| compound | symmetry | case | method | remark | result | measured |
|---|---|---|---|---|---|---|
| Ag1 Cd1 La1 P2 | P3m1 | Ni_Ag defect, 1 in every 9 substituted | DFT-HSE06 | doubtful | computed largest gap near EF 1.088 eV; computed HOMO-LUMO energy gap ΔEHL 1.088 eV | - |
| Li2 Na2 P2 Sr1 | R-3m | Zn_Li defect, 1 in every 14 substituted | DFT-HSE06 | - | computed largest gap near EF 1.636 eV; computed HOMO-LUMO energy gap ΔEHL 0.000 eV | - |
| Mg2 Se4 Te1 Zn3 | R3m | neutral Te_Se defect (site 4 of 4), 40 atoms per supercell | DFT-r2SCAN | - | computed largest gap near EF 1.196 eV; computed HOMO-LUMO energy gap ΔEHL 1.196 eV | - |
| Zn3BPO7 | Cm | Se substituting for O (site 1 of 9), 1 in 28 | DFT-r2SCAN | - | computed largest gap near EF 3.438 eV; computed HOMO-LUMO energy gap ΔEHL 3.438 eV | - |
| Bi1 Ca2 Na3 O6 | Fddd | neutral Ca_i defect, 24 atoms per supercell | vdW-DF3-opt1 | - | computed largest gap near EF 2.595 eV; computed HOMO-LUMO energy gap ΔEHL 0.523 eV | - |
| α-silver gallate | R-3m | W_Ga defect, 1 in every 7 substituted | DD-RSH-CAM | doubtful: the moment doesn't fit the electron count, so bands are partly filled on this k-mesh | computed largest gap near EF 2.074 eV; computed HOMO-LUMO energy gap ΔEHL 0.000 eV; total spin moment per cell 2.75 μB; largest local magnetic moment (spin contribution) 2.048 μB | undoped AgGaO2 (R-3m): optical gap 2.38 eV (optical onset) |
| RbKNaSb | F-43m | - | DFT-HSE06 | - | computed largest gap near EF 1.359 eV; computed HOMO-LUMO energy gap ΔEHL 1.359 eV | - |
| Na3MgHP2O8 | P-1 | - | DD-r2SCANH | - | computed largest gap near EF 9.590 eV; computed HOMO-LUMO energy gap ΔEHL 9.590 eV | - |
| K1 N2 Ta1 | I-42d | O_N defect, 1 in every 16 substituted | DFT-HSE06 | - | computed largest gap near EF 3.515 eV; computed HOMO-LUMO energy gap ΔEHL 0.000 eV | undoped K1 N2 Ta1 (Pbca): band gap 2.5 eV (powder, diffuse reflectance) |
| Ba2YB2O6Cl | P21/m | neutral Ba vacancy (11-fold site), 48-atom cell | r2SCAN+rVV10 | - | computed largest gap near EF 4.578 eV; computed HOMO-LUMO energy gap ΔEHL 0.000 eV | - |
| Al2 In3 N8 Sc3 | P3m1 | neutral Va_Sc defect, 32 atoms per supercell | B3LYP | - | computed largest gap near EF 1.413 eV; computed HOMO-LUMO energy gap ΔEHL 1.413 eV; total spin moment per cell 3 μB; largest local magnetic moment (spin contribution) 0.636 μB | - |
| Cl6 Cu2 Sn1 | - | neutral Va_Sn defect in a sheet, 36 atoms per supercell | HSE12s | doubtful | computed largest gap near EF 1.077 eV | - |
| Ge8 S1 Se6 Te1 | P1 | neutral Va_Ge defect (site 4 of 8), 32 atoms per supercell | DFT-HSE06 | - | computed largest gap near EF 0.314 eV; computed HOMO-LUMO energy gap ΔEHL 0.000 eV | - |
| PtS (platinous sulfide) | P42/mmc | - | DFT (LDA) | - | computed largest gap near EF 0.386 eV; computed HOMO-LUMO energy gap ΔEHL 0.386 eV | optical gap 1.4 eV (at an unstated temperature, by diffuse reflectance) |
| M'-YTaO4 | P2/c | Na substituting for Ta, 12.5% Na | r2SCAN+D3(BJ)-ATM | - | computed largest gap near EF 2.875 eV; computed HOMO-LUMO energy gap ΔEHL 0.957 eV | YTaO4 (P2/c): optical gap 5.1 eV (at an unstated temperature, from absorption and luminescence, on a powder) |
| Cr2 F8 Mn1 Zn1 | C2/m | neutral Li_i defect, 24 atoms per supercell | DFT-HSE06 | not the ground state | computed largest gap near EF 2.416 eV; computed HOMO-LUMO energy gap ΔEHL 2.416 eV; total spin moment per cell 25 μB; largest local magnetic moment (spin contribution) 4.425 μB | - |
| Ni2SiO4 (dinickel orthosilicate) | Fd-3m | S_O defect, 1 in every 16 substituted | r2SCANh | - | computed largest gap near EF 2.723 eV; computed HOMO-LUMO energy gap ΔEHL 2.723 eV; total spin moment per cell 16 μB; largest local magnetic moment (spin contribution) 1.741 μB | - |
| HPb2PF10 | P-1 | - | rVV10 | - | computed largest gap near EF 5.281 eV; computed HOMO-LUMO energy gap ΔEHL 5.281 eV | - |
| Ge2 Se3 Sn2 Te1 | Pm | Bi_Se defect (site 4 of 6), 1 in every 12 substituted | DFT-HSE06 | - | computed largest gap near EF 0.812 eV; computed HOMO-LUMO energy gap ΔEHL 0.000 eV | - |
| GeSe2 | I-42d | - | DFT-HSE06 | - | computed largest gap near EF 2.598 eV; computed HOMO-LUMO energy gap ΔEHL 2.598 eV | GeSe2 (amorphous, glass): optical gap 2.24 eV (approximate) |
| Rb2SrCaAs2 | P-4m2 | Sb substituting for As, 1 in 8 | vdW-DF3-opt2 | - | computed largest gap near EF 1.042 eV; computed HOMO-LUMO energy gap ΔEHL 1.042 eV | - |
| Al1 B3 Ga3 N7 | R3m | O_N defect (site 7 of 7), dopant: O, 3.57% | DFT-r2SCAN | - | computed largest gap near EF 2.607 eV; computed HOMO-LUMO energy gap ΔEHL 0.000 eV | - |
| YAgHfS4 | Imma | neutral Ag-on-Y antisite, 28-atom cell | TASK | - | computed largest gap near EF 1.196 eV; computed HOMO-LUMO energy gap ΔEHL 0.033 eV | - |
| Ag2 Ge1 Mg1 Te4 | I-42m | neutral Mg_Ag defect, 32 atoms per supercell | DFT-HSE06 | doubtful | computed largest gap near EF 0.660 eV | - |